Calculated properties

We ran r2SCAN0 on the monoclinic Al1 Ga1 N6 Sc4 (0 1 0) surface in C2/m (film thickness 13.8 Å) and found that its calculated energy band gap is 2.62 eV.
When the orthorhombic As2 Ga3 Sb1 (0 1 0) surface in Imm2 (film thickness 18.5 Å) is calculated with HSE06@PBE, the calculated energy band gap is 1.10 eV.
When InAs (wurtzite, P63mc) is measured, the band gap is 0.48 eV (nanostructure, 10 K, polarized photocurrent spectroscopy). We ran DFT (PBE) on the wurtzite InAs (11-20) surface in P63mc (film thickness 6.6 Å) and found that its calculated energy band gap is 1.07 eV.
When rhombohedral ordered Mg0.5Zn0.5Si0.5Ge0.5O3 in R3 is calculated with GW (G₀W₀@PBE), the calculated energy band gap is 5.59 eV.
When the orthorhombic S3 Sn1 Sr1 (0 1 0) surface in Pnma (film thickness 7.7 Å) is calculated with DFT (PBEsol), the calculated energy band gap is 1.07 eV.
Experimentally, Na3Sb (hexagonal, P63/mmc) has a band gap of 1.1 eV (n-type photocathode). We ran DFT (PBEsol) on the hexagonal Na3Sb (0001) surface in P63/mmc (film thickness 14.2 Å) and found that its calculated energy band gap is 0.56 eV.
When the (11-20) surface of TiTaNbC3 in P3m1 (7.7 Å film) is calculated with DFT (LDA), the calculated energy band gap is 0.00 eV.
We ran GW (G₀W₀@PBE) on orthorhombic ordered Al0.25Ga0.75As0.5P0.5 in Cmm2 and found that its calculated energy band gap is 1.66 eV.
When orthorhombic C1 Mo2 N3 Ti2 in Imm2 is calculated with DFT (LDA), the calculated energy band gap is 0.00 eV.
Experiment gives bulk Ge0.8Si0.2 (alloy, Fd-3m) a band gap of 0.86 eV (single crystal). We ran HSE06@PBE on the monoclinic ordered Ge0.8Si0.2 (1 0 0) surface in C2/m (17.1 Å thick hydrogen-passivated film) and found that its calculated energy band gap is 1.33 eV.
We ran DFT (LDA) on the (11-20) surface of Al3BAs4 in R3m (3.8 Å film) and found that its calculated energy band gap is 1.49 eV.
Measurements on bulk ZnSe (F-43m) find a band gap of 2.7 eV (bulk). When the (110) surface of zinc-blende ZnSe in F-43m (11.9 Å film) is calculated with HSE06@PBE, the calculated energy band gap is 2.74 eV.
Experiment gives bulk In2 S3 (β, I41/amd) a band gap of 2.0 eV (direct). We ran DFT (r2SCAN) on the rhombohedral In2 S3 (11-20) surface in R-3 (film thickness 9.7 Å) and found that its calculated energy band gap is 1.65 eV.
We ran DFT (PBEsol) on a (111)-oriented film of Cu1 Ni3 (≈8-Å-thick layer) and found that its calculated energy band gap is 0.00 eV.
We ran DFT (LDA) on the (11-20) surface of InGaAsSb in P3m1 (6.4 Å film) and found that its calculated energy band gap is 0.29 eV.
When monoclinic ordered Si0.375Ge0.625 in Cm is calculated with hybrid DFT (HSE06), the calculated energy band gap is 0.76 eV.
In experiments on bulk HfO2 (phase not stated), the band gap is 5.68 eV. When the ferroelectric orthorhombic HfO2 (1 0 0) surface (film thickness 10.5 Å) is calculated with HSE03 (remark: doubtful: the cells may differ in a second way, such as a distortion that only some of them made, so their differences needn't come from the stated change), the calculated energy band gap is 5.34 eV.
In the lab, Se2 Zr1 (P-3m1) shows a band gap of 1.18 eV. When trigonal Se2 Zr1 in P-3m1 is calculated with DFT (PBEsol), the calculated energy band gap is 0.00 eV.
When a two-dimensional (2D) nanosheet of trigonal ordered GaSe0.5S0.5 in P-3m1 (1L) is calculated with GLLB-SC, the calculated energy band gap is 3.64 eV.
We ran GW (G₀W₀@PBEsol) on cubic ordered Na1.25Li0.75O in P-43m and found that its calculated energy band gap is 4.75 eV.
In the lab, bulk PbS (cubic, Fm-3m) shows a band gap of 0.41 eV (298 K). When the (1 1 0) surface plane of galena (PbS) (film thickness 12.5 Å) is calculated with DFT (PBEsol), the calculated energy band gap is 0.98 eV.
Experiment gives ZnTe (F-43m) a band gap of 2.3 eV (bulk). When ZnTe in F-43m is calculated with PBE+D4, the calculated energy band gap is 1.28 eV.
We ran DFT (PBEsol) on Sc4AlN5 in C2/m (remark: doubtful: the gap is so narrow that the bands may be crossed or inverted) and found that its calculated energy band gap is 0.10 eV.
When the (010) surface of GeSi2N4 in P21/m (5.9 Å film) is calculated with PBE+D3(BJ), the calculated energy band gap is 1.58 eV.
We ran hybrid DFT (HSE06) on monoclinic Al1 La1 Lu5 O12 Sc1 in Cm and found that its calculated energy band gap is 5.49 eV.
In experiments on InSe (R3m), the band gap is 1.67 eV (nanostructure, 3 layers, 300 K, Photoluminescence). When a two-dimensional (2D) nanosheet of monoclinic InSe (1L) is calculated with hybrid DFT (HSE06), the calculated energy band gap is 2.47 eV.
We ran PBE0@PBE on orthorhombic ordered Mg0.25Cd0.75O in Amm2 and found that its calculated energy band gap is 2.35 eV.
Measurements on bulk BiOBr (PbFCl type, P4/nmm) find a band gap of 2.64 eV. We ran rVV10 on a sheet of tetragonal BiOBr in P4/nmm (3 layers) and found that its calculated energy band gap is 2.08 eV.
When the (11-20) surface of VSiC2 in P3m1 (7.8 Å film) is calculated with DFT (LDA) (remark: doubtful: the gap is so narrow that the bands may be crossed or inverted), the calculated energy band gap is 0.02 eV.
When Ga2AlAs2P in I-4m2 is calculated with PBE0@PBE, the calculated energy band gap is 2.46 eV.
When the cubic Cd1 Na2 Pb1 (1 1 0) surface in F-43m (film thickness 5.3 Å) is calculated with DFT (r2SCAN), the calculated energy band gap is 0.00 eV.
We ran PW91 on a two-dimensional (2D) nanosheet of trigonal C3 Pb1 Si3 Sn1 in P3m1 (1L) and found that its calculated energy band gap is 0.00 eV.